monoclinic Hg3CdMg2S6 (Cm, No. 8) was studied in SCAN (remark: doubtful: it includes the strain energy of another functional's geometry), where its mixing energy relative to CdHgS2 and MgHgS2 in the R3m structure equals -0.241 meV atom⁻¹.
Within GGA-PBEsol, the (11-20) face of hexagonal Ge3C (P-6m2, No. 187) (5.4-Å-thick slab) is found to have a density of states within about 0.2 eV of the Fermi energy of 0.275 states/eV per atom.
A sheet of In2SeS (P63mc) (3 layers) was studied in PBE+D3(BJ) (remark: doubtful), where its E_vac − E_CBM equals 5.01 eV.
A neutral lithium interstitial (Li_i) in cubic Ga3InSb4 (P-43m, No. 215) (32-atom supercell, referenced to the pure elements) was studied in r2SCAN meta-GGA (remark: doubtful: it includes the strain energy of another functional's geometry), where its defect formation enthalpy ΔH_f equals -0.57 eV.
Within GGA-PBEsol, orthorhombic SnPb2Se2S (Fmm2, No. 42) is found to have a mean atomic volume of 26.8 A^3/atom.
rock-salt KCl (Fm-3m) was studied in PET-OMat-S+D3(BJ) (machine-learned potential), where its mean atomic volume equals 30.7 A^3/atom. Measurements on KCl (Fm-3m) find a volume of 31.08 Å³/atom (298 K, diffraction).
Within PBE+D3(BJ), rhombohedral Sb2Te3 (R-3m, No. 166) (biaxially strained by -1% in the (0001) plane) is found to have a calculated energy separation between the highest filled and lowest empty states of 0.018 eV.
Within WC, a substitutional platinum impurity at the ruthenium site (PtRu) (site 2 of 4) in orthorhombic Ru9NbTa2 (Cmmm, No. 65) (11.1% Pt-doped) is found to have a density of states within about 0.4 eV of the Fermi energy of 0.989 states/eV per atom.
The (11-20) surface of InGa2Al2As5 (R3m) (6.2 Å film) was studied in GGA-PBEsol, where its E_vac − E_CBM equals 4.82 eV.
monoclinic Ga4Al2As3I3 (Cm, No. 8) was studied in PBEsol+D3(BJ), where its density of states within about 0.4 eV of the Fermi energy equals 0.179 states/eV per atom.
Within MACE-MPA-0 (machine-learned potential), In3AlGaN2As3 (Cm) is found to have a Hill shear modulus of 27.19 GPa, an E_Hill of 72.45 GPa, a highest phonon frequency at q = 0 for the cell used in the calculation of 608.4 cm⁻¹ and a mixing energy relative to In3Al2N2As3 and In3Ga2N2As3 in the Cm structure of -13.11 meV atom⁻¹.
Within HSE06@PBE, a freestanding sheet of monoclinic Sb2OS2 (C2/m, No. 12) (1 layer thick) is found to have an IP of 5.85 eV.
Within r2SCAN meta-GGA, the (0 0 1) face of orthorhombic NiGe (Pnma, No. 62) (11.5-Å-thick slab) is found to have an electron work function of 4.51 eV.
Within GGA-PBEsol, hexagonal FeTe (P63/mmc) is found to have a mean atomic volume of 17.3 A^3/atom. Experiment gives it a volume of 17.67 Å³/atom (diffraction).
The (11-20) face of alpha-GaLiO2 (R-3m, No. 166) (5.8-Å-thick slab) was studied in WC, where its IP equals 6.02 eV.
Within PBEsol+D3(BJ), a neutral vacant silicon site (VSi) in wurtzite SiC (36-site supercell, μ_C at the C-rich limit) (remark: doubtful) is found to have a defect formation enthalpy ΔH_f of 7.75 eV.
A (110) surface slab of ScN (thickness t ≈ 10 Å) was studied in GGA-PBEsol, where its calculated electronic band gap equals 0.34 eV.
Within GGA-PBE, the (0 1 0) face of monoclinic Ti3CN2 (C2/c, No. 15) (9.0-Å-thick slab) (remark: doubtful: it includes the strain energy of another functional's geometry) is found to have a surface energy σ of 3.39 J/m2.
orthorhombic CdLi2SiO4 (Pmm2, No. 25) was studied in GGA-PBEsol, where its mean atomic volume equals 9.3 A^3/atom. Measurements on CdLi2SiO4 (Pnma) find a volume of 11.11 Å³/atom (diffraction).
A (0001) surface slab of Gd2O3 (~12 Å thick, outermost O replaced by Se) was studied in r2SCAN+D3(BJ)-ATM, where its IP equals 6.64 eV.
Within SevenNet-l3i5 (machine-learned potential), monoclinic Zn3CdO4 (Pm, No. 6) is found to have a mean atomic volume of 13.5 A^3/atom.
trigonal Pb3S2Se (P-3m1, No. 164) was studied in BLYP (remark: doubtful: it includes the strain energy of another functional's geometry), where its formation enthalpy equals -0.54 eV atom⁻¹.
Within PET-OMat-S (machine-learned potential), the (110) surface of zinc-blende SiGe (F-43m) (3.9 Å film, hydrogen-capped) is found to have a γ (relative to bulk and molecular H2) of 0.150 J/m2.
tetragonal ZnMgO2 (P-4m2, No. 115) was studied in GGA-PBE, where its calculated electronic band gap equals 1.89 eV. In the lab, Mg0.5Zn0.5O (alloy) shows a band gap of 4.5 eV (film, metastable solid solution).